Simulation summary

Q: What does HSE03 give for a (101̄1)-oriented surface of Co₂CuSn₄ intermetallic in R3̄m (10.5 Å film)?
A: The theoretical band gap Eg is 0.00 eV.

Q: What does PBEsol give for a Zn substitutional on Si (ZnSi) in titanium disilicide in P3₂12 (1 in 18)?
A: The DOS within ~0.4 eV of EF is 0.502 states/eV per atom.

Task: estimate the HSE06 result for a Zr substitutional on W (ZrW) in MoPt2-type Pt₂W (1 in 9).
Answer: DOS within ~0.4 eV of EF 0.382 states/eV per atom

Q: What does HSE06+D3(BJ) give for VSnS4 in Pmn21?
A: The total magnetic moment per atom is 0.17 μB per atom.

Q: What does HSE06 give for Hf substituting for Zr in ZrIr2Ni in P4/mmm (12.5% Hf)?
A: The DOS within ~0.4 eV of EF is 0.564 states/eV per atom.

Q: What does HSE06 give for a neutral vacant Ga site (VGa) (site 1 of 5) in gallium aluminum phosphide Ga₇AlP₈ in Pm (32-atom cell)?
A: The theoretical maximum gap around the Fermi energy is 1.392 eV, the net magnetic moment of the simulation cell (spin only) is 3 μB and the largest local spin magnetic moment μ_spin is 0.305 μB.

Task: estimate the HSE06 result for a (1 0 0)-oriented surface of TaVMo intermetallic in P4/nmm (4.7 Å film) (remark: doubtful: it includes the strain energy of another functional's geometry).
Answer: surface energy σ 3.12 J/m²

Q: What does WC give for a (1 0 1)-oriented surface of La₄YAu₅ intermetallic in P4/mmm (14.4 Å film) (remark: doubtful: it includes the strain energy of another functional's geometry)?
A: The surface energy σ is 1.31 J/m².

Q: What does PBEsol give for the indium zirconium fluoride In₂ZrF₆ in C2/m (remark: doubtful: it relaxed to a cell whose proportions differ from the given one's by over 8%)?
A: The theoretical band gap Eg is 2.66 eV.

Task: estimate the HSE06 result for a (1 0 1)-oriented surface of Sc₃Ir₂Zn intermetallic in P4/mmm (9.1 Å film).
Answer: theoretical band gap Eg 0.00 eV

Task: estimate the HSE06 result for the tin bismuth phosphide Sn₄BiP₂ in C2/m.
Answer: DOS within ~0.4 eV of EF 0.358 states/eV per atom

Q: What does r2SCAN give for a (1 1 0)-oriented surface of Rh₄PdAl₅ intermetallic in P4/mmm (6.3 Å film)?
A: The work function φ is 4.81 eV.

Q: What does PBEsol give for a (1 0 0)-oriented surface of erbium manganese germanide ErMn₂Ge₂ in I4/mmm (5.8 Å film)?
A: The average distance from each atom to its closest neighbor is 2.490 Å, the film thickness (nucleus to nucleus) is 4.065 Å and the min. internuclear distance is 2.339 Å.

Q: What does GAM give for a sheet of tantalum(IV) selenide in P6̄m2 (3 layers) (remark: doubtful: the cells may differ in a second way, such as a distortion that only some of them made, so their differences needn't come from the stated change)?
A: The work function φ is 5.28 eV.
In experiments on TaSe2 (P63/mmc), the work function is 5.5 eV (film, 4 layers, in-situ ultraviolet photoemission).

Q: What does SevenNet-0 (machine-learned potential) give for a (112̄0)-oriented surface of hafnium tantalum gallium carbide HfTaGaC in P3̄m1 (7.9 Å film)?
A: The surface energy σ is 2.02 J/m².

Task: estimate the PET-OMat-S (machine-learned potential) result for the tantalum vanadium gallium carbide TaV₃Ga₂C₂ in P3m1.
Answer: C44 141.8 GPa and Hill-averaged Poisson ratio 0.221

Q: What does r2SCAN give for the (110) surface of LiCaCoH6 in F-43m (9.4 Å film)?
A: The E_vac − E_CBM is 2.69 eV.

Task: estimate the HSE06+D3(BJ) result for a neutral Se vacancy (site 1 of 5) in TaPt2SSe5 in Cm (36-atom cell, from the pure elements) (remark: doubtful: it includes the strain energy of another functional's geometry).
Answer: energy of formation 0.26 eV

Task: estimate the HSE06 result for V₃PN in Cmcm (remark: doubtful: it includes the strain energy of another functional's geometry).
Answer: ΔEf -1.07 eV per atom

Q: What does PBEsol give for V₂OH₂F₂ in C2/c?
A: The total magnetic moment per atom is 0.57 μB per atom.

Task: estimate the r2SCAN result for Ti₃Mn₅In intermetallic in Imm2 (remark: doubtful: it includes the strain energy of another functional's geometry).
Answer: ΔEf 0.16 eV per atom

Task: estimate the r2SCAN result for a Pd substitutional on Ni (PdNi) in calcium nickel nitride Ca₂NiN₂ in I4/mmm (1 in 6).
Answer: largest local spin magnetic moment μ_spin 1.133 μB

Task: estimate the r2SCAN result for Sn₂Ga₆Cu₃Ca₃Si in C2 (remark: doubtful: the cell and its end members may not have kept one structure).
Answer: energy relative to the composition-weighted average of CaCuGa₂Si and CaCuGa₂Sn in their Imm2 forms 3.777 meV/atom

Q: What does r2SCAN give for Cs substituting for K (site 3 of 3) in K3NaZn2Sn2 in Pm (1 in 12)?
A: The substitution energy E_sub is 0.06 eV.